Simulation summary

formula; space group; functional; result; experiment
Na2HgGeO4; C2/c; hybrid DFT (HSE06); calculated least direct gap 2.70 eV; -
K3BiO; Cm; hybrid DFT (HSE06); calculated least direct gap 1.25 eV; -
K2CuHgInS4; C2/c; hybrid DFT (HSE06); "calculated least direct gap 2.70 eV; calculated band gap with spin-orbit coupling 2.68 eV"; -
tetragonal chalcocite (cuprous sulfide); -; hybrid DFT (HSE06); calculated least direct gap 1.95 eV; Cu2S (monoclinic low chalcocite, P21/c): smallest direct gap = 1.28 eV (nanostructure, film, UV-visible reflectance)
Mn2GeSi4O12; C2; r2SCAN+U+rVV10; calculated least direct gap 2.57 eV; -
KSbO3 (potassium metaantimonate); Pm-3m; hybrid DFT (HSE06); "calculated least direct gap 1.67 eV; calculated band gap with spin-orbit coupling 0.67 eV"; -
Be2SiS2Br4; Ibam; hybrid DFT (HSE06); calculated least direct gap 4.95 eV; -
Cs2CaGeCl6; Fm-3m; hybrid DFT (HSE06); "calculated least direct gap 4.73 eV; calculated band gap with spin-orbit coupling 4.71 eV"; -
Ba3AuI5; P-6m2; hybrid DFT (HSE06); "calculated least direct gap 2.69 eV; calculated band gap with spin-orbit coupling 2.56 eV"; -
6H-carborundum; P6_3mc; hybrid DFT (HSE06); "calculated least direct gap 4.13 eV; density 3.24 g/cm³; energy above competing phases -276 meV/atom"; "density = 3.2 g/cm³ (α (6H)); SiC (3C, F-43m): smallest direct gap = 5.8 eV (X5v-X1c critical point transition, assigned with band calculation, reflectivity)"
Zn3(BO3)2 (trizinc diborate); Pnnm; hybrid DFT (HSE06); "calculated least direct gap 4.72 eV; density 4.96 g/cm³; energy above competing phases 76 meV/atom"; -
Al2H6B3C3P5O20; P2_1; HSEsol; "calculated least direct gap 6.72 eV; density 2.34 g/cm³; energy above competing phases 21 meV/atom"; -
YCu2ScTeSe3; Pm; hybrid DFT (HSE06); "calculated least direct gap 1.29 eV; calculated band gap with spin-orbit coupling 0.99 eV; density 5.44 g/cm³; energy above competing phases 47 meV/atom"; -
Tl2O (thallous oxide); P-3m1; hybrid DFT (HSE06); "calculated least direct gap 1.20 eV; calculated band gap with spin-orbit coupling 0.86 eV"; -
KMnO2; Cmcm; DFT (PBEsol); calculated least direct gap 0.84 eV; -
Mg5Ta4O15; P1; hybrid DFT (HSE06); calculated least direct gap 4.95 eV; -
ordered CuGa0.5Al0.5O2; C2/m; hybrid DFT (HSE06); "calculated least direct gap 3.15 eV; calculated band gap with spin-orbit coupling 2.93 eV"; CuGa0.5Al0.5O2 (alloy, R-3m): band gap = 2.84 eV (optical absorption)
Na3TeF; Pm-3m; hybrid DFT (HSE06); "calculated least direct gap 3.58 eV; calculated band gap with spin-orbit coupling 3.24 eV"; -
Na2HfMoO6; P2_1/c; hybrid DFT (HSE06); calculated least direct gap 3.14 eV; -
Y2W3O12 (yttrium tungstate); R-3c; hybrid DFT (HSE06); "calculated least direct gap 6.22 eV; calculated band gap with spin-orbit coupling 6.16 eV"; -
ordered Rb0.5Li0.5BaHgSeSF; C2/m; hybrid DFT (HSE06); calculated least direct gap 2.07 eV; -
SiB2O5; C2; hybrid DFT (HSE06); "calculated least direct gap 7.82 eV; density 1.84 g/cm³; energy above competing phases 17 meV/atom"; -
Bi4CrWO12; C2; r2SCAN+U; calculated least direct gap 2.07 eV; -
Ba2Bi2O5; Pnnm; r2SCAN+U; calculated least direct gap 1.33 eV; -